DFT results

| compound | symmetry | case | theory | remark | calculated band gap [eV] | observed |
|---|---|---|---|---|---|---|
| ordered In$_{0.25}$Al$_{0.75}$N | Pm | (010) in-plane biaxial strain of +2% | DFT-HSE06 | - | 3.02 | - |
| ordered In$_{0.5}$Al$_{0.5}$P | P$\bar{4}$m2 | (001) in-plane biaxial strain of +3% | GW (G0W0@r2SCAN) | - | 2.40 | In0.5Al0.5P (zincblende random alloy, F-43m): smallest direct gap 2.6 eV (film, low-temperature optical absorption) |
| CaIn$_{2}$TiO$_{6}$ | R3 | - | r2SCAN+D3(BJ)-ATM | - | 3.37 | - |
| Na$_{2}$ScSbSe$_{4}$ | P2/m | - | DFT-PBEsol | - | 1.20 | - |
| SrGaSi | I4$_{1}$md | - | rSCAN | - | 0.00 | - |
| ScRu$_{3}$B$_{2}$ | P6/mmm | fixed LuRu$_{3}$B$_{2}$ cell | DFT-r2SCAN | - | 0.00 | - |
| Na$_{2}$TiO$_{3}$ | Imm2 | - | DFT-HSE06 | - | 5.18 | - |
| PdSi | P4/nmm | - | DFT-PBEsol | - | 0.00 | PdSi (B31, Pnma): band gap 0 eV (a metal, no gap) |
| Sc$_{5}$Nb$_{2}$O$_{12}$ | C2/m | fixed La$_{5}$Nb$_{2}$O$_{12}$ cell | DFT-HSE06 | doubtful: a missing or small moment may come from starting with too little spin, or none | 0.00 | - |
| MgSn2S2Se | Immm | - | LAK | - | 0.51 | - |
| Ca$_{2}$SnO$_{4}$ | Imma | - | DFT-HSE06 | - | 3.74 | Ca2SnO4 (Pbam): band gap 5.05 eV |
| Ga$_{4}$AsPSb$_{2}$ | I$\bar{4}$ | +1.5% [100] uniaxial strain | B3LYP | - | 0.88 | - |
| tetragonal SrTiO$_{3}$ | I4/mcm | - | r2SCAN+rVV10 | - | 2.33 | band gap 3.26 eV (perovskite, single crystal, 3 K, optical absorption) |
| As$_{2}$SeSBr$_{2}$ | Pm | - | HSE06+D3 | - | 1.71 | - |
| ScZrMo4 | F-43m | - | vdW-DF | - | 0.00 | - |
| CdY$_{2}$Ag | P4/mmm | +2.4% biaxial strain in (001), no Poisson relaxation | DFT-PBEsol | - | 0.00 | - |
| Li$_{6}$NCl$_{3}$ | P$\bar{3}$m1 | - | DD-RSH-CAM | - | 4.44 | - |
| B1 BaSe | - | - | LDA+SOC | - | 1.58 | band gap 3.7 eV |
| Rb$_{2}$NaIrF$_{6}$ | Fm$\bar{3}$m | - | TASK | - | 3.29 | - |
| Rb$_{2}$CdBr$_{4}$ | I4/mmm | - | r2SCAN+rVV10 | - | 3.00 | - |
| GaB$_{2}$As$_{3}$ | Imm2 | - | DFT (LDA) | - | 0.49 | - |
| chalcopyrite ZnSnAs2 | I-42d | +1% biaxial strain in the (001) plane | WC | - | 0.00 | unstrained ZnSnAs2 (I-42d): band gap 0.73 eV |
| AuAlSe$_{2}$ | I$\bar{4}$2d | - | DD-r2SCANH | - | 1.27 | - |
| Ti2VCN2 | Imm2 | - | AM05 | - | 0.00 | - |
| Cs$_{2}$KCo$_{3}$Se$_{6}$ | C2/m | (100) in-plane biaxial strain of -1.2% | B1WC | - | 1.54 | - |
| PbHg$_{4}$Se$_{4}$Te | I$\bar{4}$m2 | - | evGW0@r2SCAN | - | 0.32 | - |
| SrMoO4 | P4/nbm | - | DD-r2SCANH | - | 5.92 | - |
| Ti3In | Pm-3n | - | DFT-HSE06 | - | 0.00 | - |
| CaAl2Te4 | Cccm | - | TASK | - | 2.77 | - |
| Al$_{3}$BN$_{2}$P$_{2}$ | P$\bar{4}$m2 | (001) in-plane biaxial strain of +2.4% | TPSS | - | 0.80 | - |
| Ti$_{3}$Pt$_{4}$ | I4/mmm | - | HISS | - | 0.00 | - |
| BaLaAuTe3 | Cmcm | - | HSEsol | - | 1.34 | - |